Calculated properties

PBEsol run on α-boron (R-3m), -2.4% biaxial strain in the (0001) plane (remark: doubtful) finished: mean electronic relative permittivity = 9.644, long-wavelength refractive index (mean over directions) = 3.106; vs expt.: unstrained B (beta-rhombohedral, R-3m): electronic permittivity 8.4 (polycrystal, short-wavelength side of the 21 um absorption band); unstrained B (phase not stated): refractive index 3.4
HISS run on Ru2TaZr (Fm-3m) finished: calculated band gap = 0.00 eV
r²SCAN run on PdNb5 (Cmmm), -2% biaxial strain in the (010) plane finished: volume = 17.1 Å³ per atom
LDA run on WAg2Te4 (I-42m) finished: calculated smallest direct gap = 0.652 eV
HSE06 run on Hg3Al3Sb3SO2 (Cm) finished: calculated smallest direct gap = 1.109 eV
LDA+SOC run on AlPt2Fe2 (C2/m) finished: magnetic moment = 1.03 μB per atom
r²SCAN run on Fe2CaO3 (Immm) finished: volume = 11.1 Å³ per atom
HSE06 run on PdRuV6 (Pm-3) finished: formation energy = -0.30 eV per atom
PBEsol run on In2Ba (Imma), +1.5% biaxial strain in the (001) plane finished: density of states within about 0.2 eV of the Fermi level = 0.217 states/eV per atom, energy relative to the unstrained cell = 2.725 meV/atom, mean in-plane stress, positive in tension = 0.898 GPa
rVV10 run on Tl3SeCl (C2/m) (remark: without LO-TO splitting) finished: highest zone-center phonon = 141 cm⁻¹
PBEsol run on In4Al3P4As3 (R3m) finished: calculated band gap = 0.73 eV
MACE-MPA-0 (machine-learned potential) run on β-HfBaP2O8 (remark: without LO-TO splitting) finished: highest zone-center phonon = 1145 cm⁻¹
r²SCAN run on ZnCdSSe (Cm), at 1 GPa finished: calculated band gap = 1.63 eV; vs expt.: Cd0.5Zn0.5S0.5Se0.5 (wurtzite, P63mc): band gap 2.45 eV (film, 300 K, optical transmission)
r2SCAN+SOC run on GeSi8C (R3m), on the lattice of SnSi8C finished: density of states within about 0.2 eV of the Fermi level = 0.036 states/eV per atom
HSE06 run on NaBaN (I4mm) finished: calculated smallest direct gap = 1.298 eV, hole mass (harmonic mean over directions) = 0.669 m_e
r2SCAN+rVV10 run on AgPtW6 (Pm-3) finished: density of states within about 0.2 eV of the Fermi level = 0.846 states/eV per atom
HSE06 run on Bi2InGa (R3m) finished: formation energy = -0.04 eV per atom
LDA run on NbZrN2 (P4/mmm), +3.38% shear strain between [110] and [001] finished: density of states within about 0.2 eV of the Fermi level = 0.440 states/eV per atom, mean Fermi velocity = 8.361 10⁵ m/s, energy relative to the unstrained cell = 4.112 meV/atom, shear stress = 3.780 GPa
r²SCAN run on Mg4GeSiO8 (P3m1) finished: formation energy = -2.75 eV per atom
MACE-MPA-0 (machine-learned potential) run on CuCd2Pt3 (P-3m1), on the lattice of Pt3Ag2Cu (remark: without LO-TO splitting) finished: highest zone-center phonon = 229 cm⁻¹
HSE06 run on Ti2TaSiC4 (P3m1), -2.4% uniaxial strain along [0001] finished: calculated band gap = 0.00 eV
MS0 run on Zn2PtBaSi (I4mm) finished: density of states within about 0.2 eV of the Fermi level = 0.386 states/eV per atom
MACE-MPA-0 (machine-learned potential) run on MoWO6 (R3m), at 2 GPa finished: volume = 14.4 Å³ per atom
HSE06 run on Al2In3N4Sb (Imm2) finished: density of states within about 0.2 eV of the Fermi level = 0.109 states/eV per atom